Computed values

Ag2TaNbO6 (space group R3), biaxial ε∥ = +1.2%, (0001) plane; PET-MAD-S 1.6 (machine-learned potential); volume: 12.3 Å³ per atom
Sr4RuFeO8 (space group Cmmm); PBE+U; volume: 14.1 Å³ per atom
Sr2Mg2CoF10 (space group C2/m); PBE+U; volume: 12.9 Å³ per atom
LiPdGaF6 (space group P-31c), biaxial ε∥ = -1%, (0001) plane; GGA-PBEsol; volume: 11.2 Å³ per atom
NbN (space group I4_1md); r²SCAN; volume: 10.9 Å³ per atom [measured: NbN (Fm-3m): volume 10.57 Å³/atom (diffraction)]
LaBrCl2 (space group Pm), -3% uniaxial strain along [100]; SevenNet-0 (machine-learned potential); volume: 28.5 Å³ per atom
w-BN (space group P6_3mc); r²SCAN; volume: 5.9 Å³ per atom [measured: BN (F-43m): volume 5.91 Å³/atom (diffraction)]
wurtzite GaP (space group P63mc), +2.4% uniaxial strain along [11-20]; rVV10; volume: 21.4 Å³ per atom [measured: unstrained GaP (F-43m): volume 20.24 Å³/atom (diffraction)]
HgPbS2 (space group P4/mmm); PET-MAD-S 1.6 (machine-learned potential); volume: 24.1 Å³ per atom
Cd4SnS6 (space group Cc); GGA-PBEsol; volume: 24.1 Å³ per atom
33R-SiC, uniaxially strained by +1% along [1-100]; Tersoff (force field); volume: 10.4 Å³ per atom [measured: unstrained SiC (P3m1): volume 10.35 Å³/atom (diffraction)]
Pd2BiSn (space group P-6m2); GGA-PBE; volume: 22.0 Å³ per atom
PdNiSn2 (space group Pmn2_1); GGA-PBEsol; volume: 17.7 Å³ per atom
Sc2BiAlO6 (space group R3); MACE-MPA-0 (machine-learned potential); volume: 12.3 Å³ per atom
Cr2Zr2C3Si (space group P3m1); SevenNet-0 (machine-learned potential); volume: 12.1 Å³ per atom
WMo3Se8 (space group Pmm2), +0.75% biaxial strain in the (010) plane; rev-vdW-DF2; volume: 20.8 Å³ per atom
B6NP2As3 (space group P3m1); MACE-MPA-0 (machine-learned potential); volume: 12.1 Å³ per atom
MgBi2HfO6 (space group R3); LDA; volume: 12.9 Å³ per atom
Ta4Si3 (space group R3m); GGA-PBE; volume: 17.5 Å³ per atom
Nb2AsP (space group Imm2), uniaxially strained by +1.5% along [001]; GGA-PBE; volume: 17.1 Å³ per atom
LaAlO3 (space group R-3); GGA-PBE; volume: 12.9 Å³ per atom [measured: LaAlO3 (Pm-3m): volume 11.08 Å³/atom (diffraction)]
GaIn4As5 (space group Imm2), at 0.5 GPa; PET-OMAD-S (machine-learned potential); volume: 26.9 Å³ per atom
In2AsSb (space group C222), -0.5% uniaxial strain along [100]; GGA-PBE; volume: 25.8 Å³ per atom
InN; GGA-PBE; volume: 16.0 Å³ per atom [measured: volume 15.39 Å³/atom (diffraction)]
monoclinic Li2CO3, biaxial ε∥ = +2.4%, (001) plane; SevenNet-0 (machine-learned potential); volume: 10.5 Å³ per atom [measured: unstrained Li2CO3 (C2/c): volume 9.74 Å³/atom (diffraction)]
rutile SnO2 (space group P4_2/mnm); rigid-ion Morse (force field); volume: 12.0 Å³ per atom [measured: volume 11.92 Å³/atom (diffraction)]
BeS2 (space group Cccm), biaxial ε∥ = +3%, (001) plane; GGA-PBEsol; volume: 21.4 Å³ per atom
Sr2TiNbO6 (space group P4/mmm); GGA-PBE; volume: 12.9 Å³ per atom
CdSiMoO6 (space group P312), uniaxially strained by +3.6% along [1-100]; GGA-PBEsol; volume: 11.3 Å³ per atom
BiNbBr8 (space group C2/m), biaxial ε∥ = +1.5%, (001) plane; PBE+D3(BJ); volume: 32.8 Å³ per atom
SnSiGe2 (space group Pmm2), biaxial ε∥ = -1%, (010) plane; GGA-PBEsol; volume: 24.5 Å³ per atom
LuTlSSe (space group R3m); GGA-PBE (remark: doubtful); volume: 26.9 Å³ per atom